When Mg3Cd3TeS5 in No. 157 is calculated with DFT-LDA, the hole effective mass (harmonic mean over directions) is 0.423 m_e.
Experimentally, SiO2 (P41212) has a volume of 14.27 Å³/atom (diffraction). We ran DFT-LDA on α-cristobalite SiO2 in P41212 and found that its atomic volume is 14 Å^3/atom.
When Y2ScGaAl2N6 in C2 is calculated with optB88-vdW (remark: doubtful: it includes the strain energy of another functional's geometry), the ΔH_f is -1.5 eV atom⁻¹.
We ran revPBE on a neutral vacancy on the hafnium sublattice (V_{Hf}) (site 1 of 3) in ordered Hf0.75Zr0.25O2 in No. 1 (24-site supercell, all Δμ = 0 relative to the elemental phases) (remark: doubtful: it includes the strain energy of another functional's geometry) and found that its E_form is 15.3 eV.
When GeSb2Se4 in No. 160 is calculated with MACE-MPA-0 (machine-learned potential) (remark: doubtful: it includes the strain energy of another functional's geometry), the ΔH_f is -0.2 eV atom⁻¹.
We ran r2SCAN+D4 on NaAg2Al3O6 in C2/m (remark: doubtful: the cell and its end members may not have kept one structure) and found that its energy of mixing ΔE_mix (reference states: NaAlO2 and AgAlO2, both in space group R-3m) is 35.51 meV atom⁻¹.
When neutral antisite titanium on the tin sublattice (Ti_{Sn}) in TiSnS3Se in No. 156 (+1.6% biaxial strain in the (0001) plane, 24-atom supercell) is calculated with PBE+D3(BJ), the average outward relaxation of the first-neighbor shell around the defect is -0.100 Å and the largest host-atom relaxation distance is 0.135 Å.
When a neutral vacancy on the silicon sublattice (V_{Si}) (site 1 of 4) in ordered Sn0.1Si0.4Ge0.5 in No. 160 (30-site supercell, all Δμ = 0 relative to the elemental phases) is calculated with PET-OMat-S (machine-learned potential), the E_form is 2.5 eV.
When KLi3Nb4O12 in No. 146 is calculated with MACE-MPA-0 (machine-learned potential), the B_0 is 77 GPa.
When Sn2GeN4 in No. 11 is calculated with GGA-PBEsol (remark: doubtful), the hole effective mass (harmonic mean over directions) is 4.358 m_e.
We ran GGA-PBEsol on the (11-20) α-GeTe surface in No. 160 (12.5-Å-thick slab) and found that its average nearest-neighbour interatomic distance is 2.789 Å, its film thickness (nucleus to nucleus) is 10.61 Å and its minimum distance between any two atoms is 2.780 Å.
We ran GGA-PBE on the (110) FeCo4 surface in No. 139 (7.1-Å-thick slab) and found that its surface energy σ is 2.5 J m-2.
We ran GGA-PBEsol on rock-salt EuO (remark: doubtful) and found that its electronic density of states near the Fermi level (within about 0.4 eV) is 0.845 states/eV per atom and its spin polarisation near the Fermi level is 80.24 %.
We ran GGA-PBEsol on the (010) MgCdZn2O4 surface in No. 8 (6.7-Å-thick slab) and found that its surface energy σ is 1.0 J m-2.
When the (001) surface of anhydrite (CaSO4) in Cmcm (3.5 Å film) is calculated with GGA-PBEsol, the surface energy σ is 0.4 J m-2.
When CdMgZn2S3Se in No. 8 is calculated with r2SCAN+rVV10, the hole effective mass (harmonic mean over directions) is 0.474 m_e and the energy of mixing ΔE_mix (reference states: CdZn3S3Se and CdMg3S3Se, both in space group R3m) is 6.154 meV atom⁻¹.
We ran PBE+D3(BJ) on a sheet of WMoSe4 in C2/m (1 layer) and found that its ionization potential (IP) is 5.2 eV.
We ran GGA-PBEsol on neutral antisite indium on the lithium sublattice (In_{Li}) in InLiO in No. 123 ((001) biaxial strain ε = -1.5% (indexed on the ordered crystal's axes), 24 atoms per cell, elemental reference states) and found that its E_form is 1.5 eV.
We ran GGA-PBEsol on the (010) surface of W3Mo in Cmmm (4.5 Å film) and found that its electronic density of states near the Fermi level (within about 0.2 eV) is 0.991 states/eV per atom.
When AlGa2PAs2 in No. 44 is calculated with GGA-PBE, the ΔH_f is -0.4 eV atom⁻¹.
When the (010) PdCuSn2 surface in No. 58 (10.6-Å-thick slab) is calculated with RPBE (remark: doubtful), the electronic density of states near the Fermi level (within about 0.2 eV) is 0.506 states/eV per atom.
In the lab, the (110) surface of GaAs (F-43m) shows a surface energy of 0.87 J/m² ((110) face, fracture energy, fracture experiments). We ran PET-OMat-S+D3(BJ) (machine-learned potential) on the (110) GaAs surface (4.1-Å-thick slab) and found that its surface energy σ is 0.7 J m-2.
When neutral antisite selenium on the tungsten sublattice (Se_{W}) (site 1 of 2) in TaW2MoSe8 in No. 25 (24-atom supercell) is calculated with PBE+D3(BJ), the electronic density of states near the Fermi level (within about 0.4 eV) is 0.260 states/eV per atom.
We ran r2SCAN+SOC on molybdenum on the niobium site (Mo_{Nb}) in TiNbRu4Al2 in No. 166 (1 out of 4) (remark: doubtful) and found that its electronic density of states near the Fermi level (within about 0.4 eV) is 0.368 states/eV per atom.